crystal  symmetry  system  method  remark  result  lab value
hexagonal TiPo  P63/mmc  (10-10)-oriented surface, thickness t = 12.9 Å  r²SCAN  -  mean distance to the nearest neighbour 2.888 Å; distance between the film's outermost nuclei 13.10 Å; shortest distance between two atoms 2.876 Å  -
trigonal Al3PSb2  P3m1  neutral vacancy on the aluminum sublattice (VAl) (site 3 of 6), 36-atom supercell  PBEsol+D3(BJ)  doubtful  net spin moment of the cell 0.224 μB; largest spin moment on one atom 0.052 μB  -
orthorhombic Fe3Co3Ga2  Pmmm  substitutional platinum impurity at the iron site (PtFe) (next to 4 Fe and 4 Ga), doped with 8.33% platinum  r²SCAN  -  density of states within about 0.4 eV of the Fermi level 0.449 states/eV per atom; spin polarisation near the Fermi level -27.53 %; net spin moment of the cell 46.52 μB; largest spin moment on one atom 3.035 μB  -
monoclinic Ir2Sn3  C2/c  (100)-oriented surface, thickness t = 9.9 Å  r²SCAN  -  work function 4.34 eV  -
orthorhombic TiVO4  C2221  (110)-oriented surface, thickness t = 9.2 Å  r²SCAN  doubtful: the cells may differ in a second way, such as a distortion that only some of them made, so their differences needn't come from the stated change  largest spin moment on one atom 1.436 μB  -
tetragonal SrAgAl3Ga3  P4mm  -  r2SCAN+SOC  -  density of states within about 0.4 eV of the Fermi level 0.250 states/eV per atom; energy of mixing from SrAgAl6 and SrAgGa6 in the P4/mmm structure -27.08 meV/atom  -
monoclinic RuZnO4  P2/c  -  PBEsol  -  volume 10.5 Å³/atom  -
rhombohedral Sc4Hf3ZrN8  R-3m  -  SG4  -  density of states within about 0.4 eV of the Fermi level 0.228 states/eV per atom  -
akimotoite (magnesium metasilicate)  -  substitutional tantalum impurity at the magnesium site (TaMg), 1 out of 8  r²SCAN  doubtful  largest spin moment on one atom 1.443 μB  -
orthorhombic ordered Mg0.25Cd0.75Te  Amm2  substitutional zinc impurity at the cadmium site (ZnCd) (site 1 of 2), 1 out of 12  r2SCAN+D4  -  substitution energy 0.04 eV  -
monoclinic PbCd3Se2Te2  Pm  neutral selenium self-interstitial (Se_{i}), 32-atom supercell, referenced to the pure elements  HSE06  -  defect formation energy 0.84 eV  -
tetragonal BaCdSbF  P4/nmm  -  r²SCAN  doubtful  lattice constant c 9.787 Å  c = 9.74 Å (single crystal, 200 K, single-crystal diffraction)
hexagonal Ni3In  P63/mmc  substitutional palladium impurity at the indium site (PdIn), 1 out of 6  WC  -  density of states within about 0.4 eV of the Fermi level 1.253 states/eV per atom; spin polarisation near the Fermi level -30.33 %; net spin moment of the cell 4.885 μB; largest spin moment on one atom 0.303 μB  -
orthorhombic LaAgZn2  Pnma  (001)-oriented surface, thickness t = 10.2 Å  HSE06  doubtful: it includes the strain energy of another functional's geometry  surface energy 0.86 J/m2  -
UCu2Ge2  I4/mmm  (100) surface, 6.0 Å film  r²SCAN  -  density of states within about 0.2 eV of the Fermi level 0.559 states/eV per atom; spin polarisation near the Fermi level 34.09 %; largest spin moment on one atom 2.831 μB  -
tetragonal SrMgZn  P4/nmm  (001)-oriented surface, thickness t = 8.0 Å  HSE03  -  work function 2.32 eV  -
monoclinic ordered Sn0.75Ge0.25Se  Pm  substitutional bismuth impurity at the selenium site (BiSe) (site 1 of 4), 1 out of 16  r2SCAN+SOC  doubtful: it includes the strain energy of another functional's geometry  substitution energy 1.69 eV  -
tetragonal Co3CuAl2  P4mm  -  r²SCAN  -  volume 11.7 Å³/atom  -
tetragonal AgAlSiO4  I-4  substitutional gallium impurity at the silicon site (GaSi), 1 out of 5  WC  -  net spin moment of the cell 0.999 μB; largest spin moment on one atom 0.104 μB  -
cubic Mg4Se3O  Pm-3m  -  LAK  -  median energy of the optical transitions 7.191 eV  -
orthorhombic PtAu4Ag  Cmmm  neutral vacancy on the silver sublattice (VAg), 36-atom supercell, referenced to the pure elements  PBEsol  -  defect formation energy 1.06 eV  -
monoclinic Hf4NbC2N3  Cm  substitutional silicon impurity at the carbon site (SiC) (site 1 of 2), 1 out of 6  PBEsol  doubtful: two programs disagree under PBEsol  substitution energy 3.90 eV  -
trigonal Ta2NbSiC4  P3m1  (11-20)-oriented surface, thickness t = 4.9 Å  PET-MAD-S 1.6 (machine-learned potential)  -  surface energy 2.16 J/m2  -
trigonal FrAgSnCl6  P312  -  r²SCAN  doubtful  hole mass (harmonic mean over directions) 6.781 m_e  -
tetragonal NpRu2Si2  I4/mmm  (100)-oriented surface, thickness t = 6.2 Å  r²SCAN  -  work function 4.29 eV  -
orthorhombic V3WMn4  Pmmm  substitutional nickel impurity at the manganese site (Ni_{Mn}) (next to 6 Mn, 6 V and 2 W), 1 out of 16  r²SCAN  -  lattice constant a 2.888 Å; lattice constant b 4.096 Å; lattice constant c 8.172 Å; mean distance from the doped site to its 14 nearest neighbours 2.682 Å; change in volume per atom 0.136 %  -
Pb3SnSe4  P4/mmm  (110) surface, 9.1 Å film  r²SCAN  -  calculated smallest direct gap 0.696 eV  -
monoclinic Ca2NiSn2  C2/m  neutral vacancy on the nickel sublattice (VNi), 30-atom supercell, referenced to the pure elements  PET-OMat-S (machine-learned potential)  -  defect formation energy 0.88 eV  -
rhombohedral BaIrIn2  R3m  substitutional germanium impurity at the indium site (GeIn) (site 2 of 2), 1 out of 16  HSE06  -  substitution energy -0.13 eV  -
tetragonal Sn2HgS3  I4/mmm  neutral sulfur-on-tin antisite defect (SSn), 30-atom supercell, referenced to the pure elements  r2SCAN+SOC  doubtful: it includes the strain energy of another functional's geometry  defect formation energy 1.41 eV  -
delafossite silver aluminum oxide  R-3m  substitutional boron impurity at the aluminum site (BAl), 1 out of 7  HSE06  -  calculated widest gap near the Fermi level 2.462 eV; calculated gap between filled and empty levels 2.462 eV  undoped AgAlO2 (3-layer polytype, R-3m): band gap = 3.2 eV (powder, diffuse reflectance)
V5Mo4Rh  P4/mmm  (110) surface, 6.4 Å film  HSE12  doubtful  density of states within about 0.2 eV of the Fermi level 0.693 states/eV per atom  -